Crystal & Symmetry & Case & Method & Remark & Result & experimental value \\
\hline
chalcopyrite ZnSiAs$_{2}$ & I$\bar{4}$2d & at 3 GPa & DFT-PBEsol & without LO-TO splitting & top zone-centre optical mode 407 1/cm & - \\
PdFe$_{4}$V & F$\bar{4}$3m & at the lattice parameters of NbFe$_{4}$Pd & r²SCAN+rVV10 & doubtful & DOS within ~0.2 eV of E$_{F}$ 0.597 states/eV per atom; spin polarization near E$_{F}$ -56.37 %; max. atomic spin moment m$_{s}$ 2.774 Bohr magnetons & - \\
RaBaSe$_{2}$ & P4/mmm & 1:1 superlattice & PET-MAD-S 1.6+D3(BJ) (machine-learned potential) & - & bulk modulus B 37 GPa & - \\
BaPtPb3 & I4mm & - & optPBE-vdW & without LO-TO splitting & top zone-centre optical mode 128 1/cm & - \\
In$_{6}$Ir & P4/mmm & at 1 GPa & DFT-r2SCAN & without LO-TO splitting & top zone-centre optical mode 163 1/cm & - \\
In2CdGeSb3As & Cm & - & DFT-PBEsol & - & mass per unit volume 5.697 g/cm3; average nearest-neighbor distance ⟨d$_{NN}$⟩ 2.608 angstrom; a-axis lattice constant 8.960 angstrom; b 8.962 angstrom; unit-cell edge length c 7.624 angstrom; interaxial angle β in the conventional cell 125.5 degrees & - \\
Mg$_{2}$CdS$_{2}$Se & Imm2 & - & PET-OMat-S (machine-learned potential) & - & lowest optical-branch frequency at the BZ center (negative for an imaginary mode) 64.64 1/cm & - \\
CuRh$_{2}$Hf$_{3}$ & P4/mmm & - & DFT-HSE06 & - & DOS within ~0.2 eV of E$_{F}$ 0.542 states/eV per atom & - \\
Zn$_{3}$PCl$_{3}$ & Pm & - & DFT-PBEsol & - & formation energy from the elements -0.8 eV/atom & - \\
perovskite KZnF3 & Pm-3m & - & PET-OMAD-S (machine-learned potential) & - & longitudinal sound velocity v$_{l}$ (polycrystalline) 5.577 km s⁻¹; S-wave velocity of the polycrystalline material 3.002 km s⁻¹; Debye temperature from elastic constants 420.9 K & longitudinal speed of sound 5.733 km/s (cubic perovskite, 295 K, isotropic Hill average of measured single-crystal elastic constants, ultrasonic pulse), transverse speed of sound 3.121 km/s (perovskite, 295 K, Hill average of measured single-crystal constants, ultrasonic pulse), Debye temperature 437.3 K (perovskite, 295 K, from elastic constants, Hill average of measured single-crystal constants, ultrasonic pulse) \\
B$_{2}$PSb & R3m & biaxially strained by +4.5% in the (0001) plane & DFT-r2SCAN & without LO-TO splitting & top zone-centre optical mode 739 1/cm & - \\
ordered In$_{0.4}$Al$_{0.6}$P & I$\bar{4}$m2 & at the lattice parameters of In$_{2}$Al$_{3}$As$_{5}$ & revPBE0 & - & calculated E$_{gap}$ 2.8 eV & - \\
ZnTe & P6$_{3}$mc & - & DFT-HSE06 & - & calculated E$_{gap}$ 2.3 eV & ZnTe (cubic, F-43m): band gap 2.26 eV (300 K) \\
AsSeBr & P6$_{3}$mc & - & PET-OMat-S+D3(BJ) (machine-learned potential) & without LO-TO splitting & top zone-centre optical mode 264 1/cm & - \\
ordered Hf$_{0.5}$Zr$_{0.5}$RuBi & P$\bar{4}$m2 & - & DFT-PBEsol & without LO-TO splitting & top zone-centre optical mode 193 1/cm & - \\
ordered Ta$_{0.5}$Nb$_{0.5}$Si$_{0.5}$Ge$_{0.5}$ & Pmm2 & - & DFT-HSE06 & - & DOS within ~0.2 eV of E$_{F}$ 0.315 states/eV per atom; avg. Fermi velocity v$_{F}$ 7.023 10⁵ m/s; arithmetic mean of the Voigt and Reuss shear moduli 67.74 GPa; VRH-averaged elastic modulus E 180.8 GPa; polycrystalline Poisson's ratio ν (Hill average) 0.335; longitudinal sound velocity v$_{l}$ (polycrystalline) 5.341 km s⁻¹ & - \\
ordered HgSe$_{0.4}$Te$_{0.6}$ & R3m & uniaxial strain ∥ [1$\bar{1}$00]: +1.5% & DFT-HSE06 & - & calculated E$_{gap}$ 0.0 eV & - \\
SnInCu$_{2}$Pd$_{2}$ & I4mm & biaxially strained by -0.8% in the (110) plane & PET-OMAD-S (machine-learned potential) & without LO-TO splitting & top zone-centre optical mode 216 1/cm & - \\
B$_{5}$N$_{2}$P$_{2}$As & Cm & - & DFT-r2SCAN & - & formation energy from the elements -0.3 eV/atom & - \\
Ga$_{2}$BNP$_{2}$ & Cm & - & rVV10 & - & calculated lowest direct band-gap energy E$_{dir}$ 0.679 eV & - \\
TiCuZn & P63/mmc & - & WC & - & DOS within ~0.2 eV of E$_{F}$ 0.670 states/eV per atom & - \\
bromellite (BeO) & - & - & sX-LDA & - & calculated lowest direct band-gap energy E$_{dir}$ 9.378 eV & band gap 10.6 eV (wurtzite) \\
ordered In$_{0.5}$Al$_{0.5}$Ge & P4/mmm & - & DFT-r2SCAN & doubtful: the cell is unstable against strain in DFT & single-crystal elastic constant C11 24.02 GPa; single-crystal elastic constant C12 69.27 GPa; single-crystal elastic constant C13 34.10 GPa; single-crystal elastic constant C33 48.04 GPa; single-crystal elastic constant C44 12.13 GPa & - \\
Cd2Mg2S3Se & Amm2 & - & PET-MAD-S 1.6 (machine-learned potential) & - & lowest optical-branch frequency at the BZ center (negative for an imaginary mode) 42.10 1/cm; average lattice thermal conductivity at 300 K 8.007 W m⁻¹ K⁻¹; mean κ$_{lat}$ of the monoisotopic crystal at T = 300 K 8.314 W m⁻¹ K⁻¹ & - \\
TiLi$_{2}$Cs$_{2}$Te$_{4}$ & C222 & - & DFT-PBEsol & doubtful & static ε$_{r}$ 9 & - \\
Cd2MgBeS2Se2 & Pm & - & OFR2 & - & electron effective mass m* 0.20 m0 & - \\
Ti$_{2}$P & P$\bar{6}$2m & - & DFT-PBEsol & - & formation energy from the elements -1.2 eV/atom & - \\
Mn3GaN & P-4m2 & on the lattice of Mn3AgN & AM05 & - & DOS within ~0.4 eV of E$_{F}$ 0.907 states/eV per atom; max. atomic spin moment m$_{s}$ 2.365 Bohr magnetons & unstrained Mn3GaN (cubic, Pm-3m): ordered moment 2.34 μB (for Mn, 4.2 K) \\
MnGa2Se4 & I-4 & -3.6% biaxial strain in the (001) plane & DFT-HSE06 & without LO-TO splitting & top zone-centre optical mode 261 1/cm & unstrained MnGa2Se4 (I-4): highest zone-centre phonon 255.3 cm⁻¹ (single crystal, 295 K, polarised Raman) \\
FeSi2 & Fm-3m & +0.5% biaxial strain in the (111) plane & DFT-HSE06 & - & atomic volume 13 Å³/atom & unstrained FeSi2 (P4/mmm): volume 12.47 Å³/atom (diffraction) \\
CsC2O2 & C2/m & +2.4% uniaxial strain along [010] & DFT-r2SCAN & - & static ε$_{r}$ 6 & - \\
Cr$_{3}$VB$_{2}$ & Fmm2 & - & DFT-HSE06 & - & lowest optical-branch frequency at the BZ center (negative for an imaginary mode) -149.7 1/cm & - \\